We ran HSE06 hybrid DFT on GeHfO<sub>3</sub> (Pm-3m) and found that its theoretical minimum direct band gap is 2.901 eV.
When Sr<sub>2</sub>NbWO<sub>6</sub> (P4/m) is calculated with DFT-LDA, the density of states within about 0.2 eV of the Fermi energy is 0.227 states/eV per atom.
We ran GGA-PBEsol on In<sub>2</sub>GaPSb<sub>2</sub> (P3m1) and found that its formation enthalpy is -0.09 eV/atom.
We ran MACE-MPA-0 (machine-learned potential) on CrAlHfN<sub>3</sub> (I4mm) (remark: without LO-TO splitting) and found that its ω<sub>max</sub>(Γ) is 603 cm⁻¹.
When LiRhAl<sub>2</sub> (Fm-3m) is calculated with optB86b-vdW, the bulk elastic modulus is 123 GPa.
We ran optB88-vdW on C15 KBi<sub>2</sub> (remark: doubtful) and found that its density of states within about 0.2 eV of the Fermi energy is 0.638 states/eV per atom.
We ran GW (G0W0@LDA) on MgZnO2 (P3m1) (-0.5% uniaxial strain along [1-100]) and found that its theoretical minimum direct band gap is 3.641 eV. As measured, MgZnO2 (alloy, P63mc) has a band gap of 4.5 eV (film).
When LiPd2Sn2 (P4/nmm) is calculated with r2SCAN meta-GGA, the theoretical band gap is 0.00 eV.
We ran GGA-PBE on ordered Mg<sub>0.5</sub>Hg<sub>0.5</sub>S (R3m) (remark: without LO-TO splitting) and found that its ω<sub>max</sub>(Γ) is 318 cm⁻¹.
When PbBr2 (P63mc) is calculated with PBE0, the theoretical band gap is 4.08 eV. Experiment gives PbBr2 (Pnma) a band gap of 4.1 eV (8 K, two-photon excitation spectroscopy).
When hexagonal-diamond Ge (ε_[11-20] = -1%, uniaxial) is calculated with revPBE, the strain-induced change in total energy is 0.849 meV atom⁻¹ and the σ (uniaxial, tension positive) is -1.143 GPa.
When ZnCu<sub>3</sub>O<sub>4</sub> (I4mm) (lattice fixed to that of ZnSn<sub>3</sub>O<sub>4</sub>) is calculated with DFT-LDA, the density of states within about 0.2 eV of the Fermi energy is 0.373 states/eV per atom.
We ran r2SCAN meta-GGA on TaMoC2 (P4/mmm) (remark: doubtful: it includes the strain energy of another functional's geometry) and found that its formation enthalpy is -0.30 eV/atom.
When La2YAl3O9 (P4/mmm) (+1.5% biaxial strain in the (001) plane, other dimensions held) is calculated with r2SCAN meta-GGA, the average electron effective mass is 0.55 mₑ.
When Ti<sub>3</sub>SiO<sub>8</sub> (C2/m) is calculated with GGA-PBE, the Ti-site bond length averaged over the 6 nearest neighbours is 1.971 Å.
We ran GGA-PBE on CdSc<sub>2</sub>Te<sub>4</sub> (I-4) (ε_[001] = -3%, uniaxial) and found that its reciprocal of the direction-averaged inverse hole effective mass is 1.997 mₑ, its strain-induced change in total energy is 1.220 meV atom⁻¹ and its σ (uniaxial, tension positive) is -0.304 GPa.
When Ca2ZrVO6 (P4/mmm) is calculated with GGA-PBEsol, the mass per unit volume is 4.293 g/cc, the avg. NN distance r<sub>NN</sub> is 2.073 Å, the a-axis lattice constant is 3.967 Å, the unit-cell parameter c is 7.825 Å and the Zr-site bond length averaged over the 6 nearest neighbours is 2.015 Å.
When SnSiGe2 (R3m) is calculated with MACE-MPA-0 (machine-learned potential), the atomic volume is 25.3 Å³/atom.
We ran rigid-ion Morse (force field) on ordered Mg<sub>0.25</sub>Zn<sub>0.75</sub>O (I-42m) ((100)-plane biaxial strain: +1.5%) and found that its lowest ω<sub>opt</sub>(Γ) (< 0 if imaginary) is 164.1 cm⁻¹.
We ran r2SCAN+D3(BJ)-ATM on CuAlTe<sub>2</sub> (Amm2) and found that its atomic volume is 25.2 Å³/atom.
We ran HSE06 hybrid DFT on an isolated sheet of Ba<sub>3</sub>SnO<sub>4</sub> (remark: doubtful) and found that its VBM depth below vacuum is 3.56 eV.
We ran GGA-PBE on mullite-type Bi<sub>2</sub>Al<sub>4</sub>O<sub>9</sub> ([010] axis strained by +2%, remaining dimensions unchanged) and found that its theoretical band gap is 2.89 eV.
When KSnF3 (Pm-3m) is calculated with r2SCAN meta-GGA, the atomic volume is 20.2 Å³/atom. Experiment gives KSnF3 (P-1) a volume of 19.00 Å³/atom (293 K, diffraction).
We ran GGA-PBE on CsRbCd2F6 (Fm-3m) (remark: doubtful) and found that its reciprocal of the direction-averaged inverse hole effective mass is 1.015 mₑ.
When Ge4S7Se (P3m1) is calculated with DFT-LDA (remark: doubtful: it includes the strain energy of another functional's geometry), the formation enthalpy is -0.33 eV/atom.
We ran GW (G0W0@PBE) on Li2O (Fm-3m) (+3.6% biaxial strain in the (001) plane, other dimensions held) and found that its theoretical minimum direct band gap is 6.959 eV.
We ran vdW-DF-cx on FeSi-type RuSi (P213) (+3% uniaxial strain along [111]) and found that its atomic volume is 13.4 Å³/atom.
When BeIn<sub>2</sub>P<sub>2</sub>S (P-6m2) is calculated with r2SCAN meta-GGA, the atomic volume is 22.8 Å³/atom.
When hexagonal diamond Si (P6<sub>3</sub>/mmc) is calculated with LAK, the atomic volume is 20.4 Å³/atom. Measurements on Si (Fd-3m) find a volume of 20.02 Å³/atom (298 K, diffraction).
When TaSiC<sub>2</sub> (P6<sub>3</sub>mc) (P = 3 GPa) is calculated with r2SCAN meta-GGA, the electronic density of states at the Fermi level N(E<sub>F</sub>) is 0.329 states/eV per atom.
We ran GGA-PBE on AuAl<sub>2</sub>Bi<sub>2</sub> (C2/c) ([001] axis strained by +1%, remaining dimensions unchanged) and found that its density of states within about 0.2 eV of the Fermi energy is 0.361 states/eV per atom.
When FeGaSn (Cmce) is calculated with GGA-PBE, the formation enthalpy is 0.12 eV/atom.